First-principles data

At the HSE06 hybrid DFT level, Ba2SrPbTe4 (P2/m) shows a volume of 39.8 Å³ per atom. At the GGA-PBEsol level, SrO (P63/mmc) (-1% biaxial strain in the (11-20) plane) shows a volume of 16.4 Å³ per atom. In experiments on unstrained SrO (Fm-3m), the volume is 17.18 Å³/atom (diffraction). At the GGA-PBEsol level, hexagonal CuNiSiSr (P63mc, No. 186) (-0.8% uniaxial strain parallel to [11-20]) shows a volume of 18.5 Å³ per atom. At the rMS-RPBEl level, tetragonal CuGa3Nd (I4mm, No. 107) shows a volume of 18.7 Å³ per atom. Experiment gives it a volume of 18.39 Å³/atom (293 K, diffraction). According to HSE06 hybrid DFT, scheelite-type LuO4V (under biaxial strain of +0.8% in the (001) plane) has a volume of 11.6 Å³ per atom. When unstrained LuO4V (I41/amd) is measured, the volume is 12.80 Å³/atom (298 K, diffraction). According to rVV10, monoclinic C8H10 (P21/c, No. 14) (at a pressure of 1 GPa) has a volume of 7.9 Å³ per atom. Experiment gives C8H10 (P21/c) at ambient pressure a volume of 9.18 Å³/atom (160 K, diffraction). At the r2SCAN meta-GGA level, orthorhombic PdSc (Cmmm, No. 65) shows a volume of 17.9 Å³ per atom. As measured, PdSc (Pm-3m) has a volume of 17.69 Å³/atom (diffraction). At the GGA-PBEsol level, tetragonal Al2CoPt3 (P4mm, No. 99) shows a volume of 13.6 Å³ per atom. At the HSE06 hybrid DFT level, rhombohedral perovskite KNbO3 (under biaxial strain of -1.5% in the (11-20) plane) shows a volume of 12.7 Å³ per atom. When unstrained KNbO3 (P4mm) is measured, the volume is 12.98 Å³/atom (diffraction). At the vdW-DF-C09 level, rhombohedral Bi2GeTe4 (R-3m, No. 166) shows a volume of 31.8 Å³ per atom. Experiment gives it a volume of 29.61 Å³/atom (diffraction). At the GGA-PBEsol level, rhombohedral Mn3Se6V (R-3, No. 148) shows a volume of 17.8 Å³ per atom. According to SG4, HfIr8 (I4/mmm) has a volume of 14.6 Å³ per atom. At the r2SCAN meta-GGA level, CsKH2I4 (I422) shows a volume of 39.5 Å³ per atom. At the GGA-PBEsol level, orthorhombic BiCu3InSn3 (Pmm2, No. 25) shows a volume of 22.0 Å³ per atom. According to r²SCAN+rVV10, monoclinic CrI6Mn2 (C2/m, No. 12) (under biaxial strain of +0.5% in the (001) plane) has a volume of 33.7 Å³ per atom. According to BEEF-vdW, tetragonal LuScSi (I4/mmm, No. 139) has a volume of 21.7 Å³ per atom. At the MACE-MPA-0 (machine-learned potential) level, orthorhombic CaFeSi2 (Cmcm, No. 63) (at a pressure of 7.5 GPa) shows a volume of 16.1 Å³ per atom. According to PET-OMAD-S (machine-learned potential), orthorhombic C2N4Ti3Zr3 (Pmm2, No. 25) (+2.4% uniaxial strain parallel to [010]) has a volume of 11.0 Å³ per atom. At the GGA-PBEsol level, Nb2Cu3Ir (P63/mmc) shows a volume of 13.9 Å³ per atom. At the SCAN level, cubic AgAlCuHf (F-43m, No. 216) shows a volume of 15.8 Å³ per atom. At the r2SCAN meta-GGA level, tetragonal ordered CdS0.4Se0.6 (I4/mmm, No. 139) shows a volume of 22.0 Å³ per atom. According to r2SCAN meta-GGA, corundum-type In2O3 (R-3c) has a volume of 12.8 Å³ per atom. When it is measured, the volume is 12.61 Å³/atom (diffraction). At the rVV10 level, trigonal In2Pb2Po2S3 (P-3m1, No. 164) shows a volume of 29.3 Å³ per atom. At the HSE06 hybrid DFT level, cubic CuIr7 (Fm-3m, No. 225) shows a volume of 13.8 Å³ per atom.